First-principles data

rhombohedral BiBr$_{6}$Li (space group R$\bar{3}$, #148) by PET-MAD-S 1.6 (machine-learned potential) => Hill shear modulus 3.56 GPa, VRH Young's modulus 9.88 GPa, C$_{11}$ 21.22 GPa, C$_{12}$ 8.47 GPa, C$_{13}$ 11.34 GPa, C$_{33}$ 27.95 GPa
trigonal AsIn$_{2}$P (space group P3m1, #156) by GFN1-xTB (tight binding) => Hill shear modulus 18.36 GPa, VRH Young's modulus 49.97 GPa, C$_{11}$ 88.24 GPa, C$_{12}$ 47.83 GPa, C$_{13}$ 42.61 GPa, C$_{33}$ 96.93 GPa
monoclinic AgFeLiTe$_{2}$ (space group C2/m, #12) by PET-OMat-S (machine-learned potential) (remark: not the ground state) => Hill shear modulus 13.45 GPa, VRH Young's modulus 35.86 GPa
cinnabar-type mercury(II) telluride by PET-MAD-S 1.6 (machine-learned potential) => Hill shear modulus 7.19 GPa, VRH Young's modulus 18.56 GPa, C$_{11}$ 24.17 GPa, C$_{12}$ 5.00 GPa, C$_{13}$ 12.43 GPa, C$_{33}$ 29.14 GPa [expt.: HgTe (F-43m): shear modulus 14.7 GPa, Young's modulus 39.4 GPa (290 K, Hill average from single-crystal stiffnesses)]
cubic Nb$_{3}$Si (space group Pm$\bar{3}$n, #223), lattice parameters set to Mo$_{3}$Si values by PET-OMat-S (machine-learned potential) => Hill shear modulus 120.5 GPa, VRH Young's modulus 321.4 GPa, C$_{11}$ 512.5 GPa, C$_{12}$ 225.9 GPa, C$_{44}$ 107.4 GPa, ν$_{VRH}$ 0.333
monoclinic AuInSn$_{3}$ (space group Cc, #9) by PET-MAD-S 1.6 (machine-learned potential) => Hill shear modulus 16.44 GPa, VRH Young's modulus 44.81 GPa
wurtzite CdTe (space group P63mc), started as Cmc21 by PBE => Hill shear modulus 13.40 GPa, VRH Young's modulus 35.73 GPa, C$_{11}$ 54.65 GPa, C$_{12}$ 28.80 GPa, C$_{13}$ 22.66 GPa [expt.: CdTe (F-43m): shear modulus 14 GPa (polycrystal, 298 K), Young's modulus 37.3 GPa]
CaSm (space group R-3m) by MACE-MPA-0 (machine-learned potential) => Hill shear modulus 13.66 GPa, VRH Young's modulus 33.83 GPa, C$_{11}$ 48.29 GPa, C$_{12}$ 12.71 GPa, C$_{13}$ 5.68 GPa, C$_{33}$ 49.30 GPa
orthorhombic AlGaN$_{3}$Sc (space group Imm2, #44) by MACE-MPA-0 (machine-learned potential) => Hill shear modulus 106.5 GPa, VRH Young's modulus 273.9 GPa, ν$_{VRH}$ 0.286, longitudinal wave speed c$_{L}$ in a polycrystal 8.356 km s⁻¹, transverse sound velocity v$_{t}$ of the polycrystalline aggregate 4.574 km s⁻¹, Debye temperature from elastic constants 705.0 K
rhombohedral Au$_{2}$Li$_{7}$N$_{3}$ (space group R$\bar{3}$m, #166) by MACE-MPA-0+D3(BJ) (machine-learned potential) => Hill shear modulus 45.91 GPa, VRH Young's modulus 116.4 GPa, C$_{11}$ 141.7 GPa, C$_{12}$ 37.88 GPa, C$_{13}$ 36.23 GPa, C$_{33}$ 277.8 GPa
hexagonal Cd$_{2}$MgSe$_{3}$ (space group P6$_{3}$mc, #186) by PET-OMAD-S+D3(BJ) (machine-learned potential) => Hill shear modulus 11.86 GPa, VRH Young's modulus 33.13 GPa, C$_{11}$ 70.61 GPa, C$_{12}$ 49.81 GPa, C$_{13}$ 40.13 GPa, C$_{33}$ 78.22 GPa
rhombohedral Hf$_{3}$N$_{8}$Si$_{3}$ (space group R$\bar{3}$m, #166) by PET-MAD-S 1.6 (machine-learned potential) => Hill shear modulus 159.2 GPa, VRH Young's modulus 394.9 GPa, C$_{11}$ 476.6 GPa, C$_{12}$ 145.2 GPa, C$_{13}$ 126.7 GPa, C$_{33}$ 534.4 GPa
trigonal Co$_{2}$NiSi$_{2}$ (space group P3m1, #156) by MACE-MPA-0 (machine-learned potential) => Hill shear modulus 69.93 GPa, VRH Young's modulus 187.2 GPa, C$_{11}$ 311.8 GPa, C$_{12}$ 176.0 GPa, C$_{13}$ 102.2 GPa, C$_{33}$ 350.7 GPa
zinc-blende SiGe (space group F-43m) by PBE => Hill shear modulus 56.21 GPa, VRH Young's modulus 134.6 GPa, C$_{11}$ 130.7 GPa, C$_{12}$ 45.76 GPa, C$_{44}$ 67.79 GPa
zincblende mercury(II) selenide (space group F$\bar{4}$3m, #216) by r2SCAN => Hill shear modulus 13.72 GPa, VRH Young's modulus 37.70 GPa, C$_{11}$ 59.38 GPa, C$_{12}$ 45.16 GPa, C$_{44}$ 21.26 GPa, m.p. 903.0 K [expt.: shear modulus 14.8 GPa (isotropic average of measured elastic constants), C11 59.5 GPa (300 K, 10 MHz ultrasonic pulse-echo), C12 46.4 GPa (ultrasonic), C44 22 GPa (single crystal, 298 K), melting point 1070 K (sphalerite)]
monoclinic As$_{2}$Cl$_{2}$Co$_{2}$Ni (space group Cm, #8) by PET-OMat-S (machine-learned potential) => Hill shear modulus 20.21 GPa, VRH Young's modulus 55.27 GPa
tetragonal CsInS$_{2}$ (space group I$\bar{4}$2d, #122) by PET-OMAD-S (machine-learned potential) => Hill shear modulus 9.03 GPa, VRH Young's modulus 24.17 GPa, C$_{11}$ 60.62 GPa, C$_{12}$ 26.43 GPa, C$_{13}$ 17.02 GPa, C$_{33}$ 21.31 GPa
cubic AlCuRu (space group F$\bar{4}$3m, #216) by vdW-DF2 (remark: doubtful) => Hill shear modulus 6.68 GPa, VRH Young's modulus 19.69 GPa, C$_{11}$ 124.0 GPa, C$_{12}$ 118.5 GPa, C$_{44}$ 11.94 GPa, ν$_{VRH}$ 0.473
hexagonal CGe$_{3}$ (space group P$\bar{6}$m2, #187) by MACE-MPA-0 (machine-learned potential) => Hill shear modulus 29.53 GPa, VRH Young's modulus 75.50 GPa, C$_{11}$ 88.89 GPa, C$_{12}$ 28.90 GPa, C$_{13}$ 38.79 GPa, C$_{33}$ 132.7 GPa
tetragonal InO$_{6}$Sr$_{2}$V (space group P4/mmm, #123) by PET-OMAD-S (machine-learned potential) => Hill shear modulus 69.64 GPa, VRH Young's modulus 180.7 GPa, C$_{11}$ 276.9 GPa, C$_{12}$ 96.00 GPa, C$_{13}$ 78.93 GPa, C$_{33}$ 276.4 GPa
orthorhombic molybdenum tetraboride (space group Immm, #71) by PET-OMat-S (machine-learned potential) => Hill shear modulus 222.0 GPa, VRH Young's modulus 513.1 GPa
rhombohedral GeHfMg$_{2}$O$_{6}$ (space group R3, #146) by SevenNet-0 (machine-learned potential) => Hill shear modulus 72.69 GPa, VRH Young's modulus 187.2 GPa, C$_{11}$ 280.9 GPa, C$_{12}$ 124.6 GPa, C$_{13}$ 79.24 GPa, C$_{33}$ 216.4 GPa
rhombohedral Al$_{4}$C$_{2}$SeTe (space group R3m, #160) by PET-OMAD-S (machine-learned potential) => Hill shear modulus 36.65 GPa, VRH Young's modulus 94.09 GPa, C$_{11}$ 165.4 GPa, C$_{12}$ 46.28 GPa, C$_{13}$ 33.91 GPa, C$_{33}$ 109.2 GPa
ScBi2AlO6 (space group R3) by PBE => Hill shear modulus 51.80 GPa, VRH Young's modulus 138.3 GPa, C$_{11}$ 250.6 GPa, C$_{12}$ 132.7 GPa, C$_{13}$ 97.69 GPa
rhombohedral BiKO$_{2}$ (space group R$\bar{3}$m, #166) by MACE-MPA-0 (machine-learned potential) => Hill shear modulus 34.22 GPa, VRH Young's modulus 87.71 GPa, C$_{11}$ 128.0 GPa, C$_{12}$ 45.39 GPa, C$_{13}$ 38.00 GPa, C$_{33}$ 106.8 GPa
2H-tungsten(IV) selenide by GFN1-xTB (tight binding) => Hill shear modulus 40.06 GPa, VRH Young's modulus 96.71 GPa, C$_{11}$ 183.2 GPa, C$_{12}$ 24.10 GPa, C$_{13}$ 11.92 GPa [expt.: WSe2 (P63/mmc): Young's modulus 258.6 GPa (monolayer)]
cubic Co$_{3}$Fe (space group Pm$\bar{3}$m, #221) by MACE-MPA-0 (machine-learned potential) => Hill shear modulus 47.11 GPa, VRH Young's modulus 127.7 GPa, C$_{11}$ 164.2 GPa, C$_{12}$ 137.6 GPa, C$_{44}$ 101.8 GPa, ν$_{VRH}$ 0.355
tetragonal Mg$_{5}$Na$_{2}$Sn$_{3}$ (space group I4/mmm, #139) by PET-OMAD-S (machine-learned potential) => Hill shear modulus 11.11 GPa, VRH Young's modulus 29.27 GPa, C$_{11}$ 46.34 GPa, C$_{12}$ 9.28 GPa, C$_{13}$ 22.07 GPa, C$_{33}$ 42.87 GPa
cubic BaHf$_{2}$O$_{6}$Sr (space group Fm$\bar{3}$m, #225) by PET-OMat-S (machine-learned potential) => Hill shear modulus 99.42 GPa, VRH Young's modulus 247.1 GPa, C$_{11}$ 321.2 GPa, C$_{12}$ 79.64 GPa, C$_{44}$ 87.26 GPa, ν$_{VRH}$ 0.243
tetragonal Co$_{2}$FeNi$_{2}$Pt$_{3}$ (space group P4mm, #99) by MACE-MPA-0 (machine-learned potential) => Hill shear modulus 86.74 GPa, VRH Young's modulus 229.1 GPa, C$_{11}$ 364.5 GPa, C$_{12}$ 109.2 GPa, C$_{13}$ 182.8 GPa, C$_{33}$ 246.1 GPa
hexagonal CoCuNi$_{2}$ (space group P$\bar{6}$m2, #187) by PET-OMat-S (machine-learned potential) => Hill shear modulus 80.76 GPa, VRH Young's modulus 211.0 GPa, C$_{11}$ 304.3 GPa, C$_{12}$ 142.2 GPa, C$_{13}$ 101.3 GPa, C$_{33}$ 334.8 GPa
monoclinic Al$_{4}$As$_{2}$PSb (space group Cm, #8) by PET-OMAD-S (machine-learned potential) => Hill shear modulus 33.92 GPa, VRH Young's modulus 86.73 GPa, ν$_{VRH}$ 0.278, Vickers hardness (empirical model) 5.123 GPa, longitudinal wave speed c$_{L}$ in a polycrystal 5.535 km s⁻¹, transverse sound velocity v$_{t}$ of the polycrystalline aggregate 3.068 km s⁻¹